Simulation summary

hexagonal diamond silicon (space group P63/mmc), +0.8% uniaxial strain along [11-20] by DFT (PBEsol) (remark: doubtful) → lattice thermal conductivity along the c axis at 300 K 82.92 W/(m K); vs observed: unstrained Si (diamond, Fd-3m): thermal conductivity 1.48 W/(cm K), or 148 W/(m K) (300 K)
AlBN2 (space group R3m) by DFT (PBEsol) (remark: doubtful) → lattice thermal conductivity along the c axis at 300 K 39.48 W/(m K)
cristobalite-type boron phosphate (space group I-4) by DFT (PBEsol) (remark: doubtful) → lattice thermal conductivity along the c axis at 300 K 42.80 W/(m K)
AlGa2As3 (space group I-4m2), +0.75% uniaxial strain along [100] by DFT (PBEsol) (remark: doubtful) → lattice thermal conductivity along the c axis at 300 K 21.62 W/(m K)
TiSiC2 (space group P-4m2) by DFT (PBEsol) (remark: doubtful) → lattice thermal conductivity along the c axis at 300 K 48.56 W/(m K)
ScGaN2 (space group P3m1) by DFT (PBEsol) (remark: doubtful) → lattice thermal conductivity along the c axis at 300 K 38.77 W/(m K)
Bi2YO4I (space group P4/mmm) by DFT (PBEsol) (remark: doubtful) → lattice thermal conductivity along the c axis at 300 K 1.238 W/(m K)
anatase-type zirconium oxide by DFT (PBEsol) (remark: doubtful) → lattice thermal conductivity along the c axis at 300 K 6.311 W/(m K); vs observed: ZrO2 (phase not stated): thermal conductivity 2.1 W/(m K) (ceramic, 298 K)
lithium borocarbide (space group P63/mmc), at 6 GPa by DFT (PBEsol) (remark: doubtful) → lattice thermal conductivity along the c axis at 300 K 26.78 W/(m K)
zinc-blende ZnSe (space group F-43m), -2.4% uniaxial strain along [001] by DFT (PBEsol) (remark: doubtful) → lattice thermal conductivity along the c axis at 300 K 19.98 W/(m K); vs observed: unstrained ZnSe (F-43m): thermal conductivity 0.19 W/(cm K) (300 K, lattice part)
cadmium metaarsenate (space group P-31m) by DFT (PBEsol) (remark: doubtful) → lattice thermal conductivity along the c axis at 300 K 5.754 W/(m K)
rhombohedral barium titanium oxide (space group R3m), +3% uniaxial strain along [0001] by DFT (PBEsol) (remark: doubtful) → lattice thermal conductivity along the c axis at 300 K 4.922 W/(m K); vs observed: unstrained BaTiO3 (P4mm): thermal conductivity 4 W/(m K) (along c, 300 K, steady state)
delafossite copper(I) aluminate (space group R-3m) by DFT (PBEsol) (remark: doubtful) → lattice thermal conductivity along the c axis at 300 K 72.42 W/(m K); vs observed: thermal conductivity 3.5 W/(m K) (delafossite, 298 K, bulk material)
Ge2Si (space group I41/amd) by DFT (PBEsol) (remark: doubtful) → lattice thermal conductivity along the c axis at 300 K 37.32 W/(m K), mean lattice thermal conductivity at 300 K with a single isotope of each element 59.03 W/(m K)
wurtzite ZnS (space group P63mc) by DFT (PBEsol) (remark: doubtful) → lattice thermal conductivity along the c axis at 300 K 42.97 W/(m K), mean lattice thermal conductivity at 300 K with a single isotope of each element 49.45 W/(m K); vs observed: ZnS (zincblende, F-43m): thermal conductivity 0.26 W/(cm K) (300 K)
lithium carbodiimide (space group I4/mmm), +5.4% shear strain between [100] and [001] by DFT (PBEsol) (remark: doubtful) → lattice thermal conductivity along the c axis at 300 K 13.57 W/(m K)
cadmium(II) chloride (space group R-3m), +1.2% biaxial strain in the (0001) plane by PBE+D3(BJ) (remark: doubtful) → lattice thermal conductivity along the c axis at 300 K 0.789 W/(m K)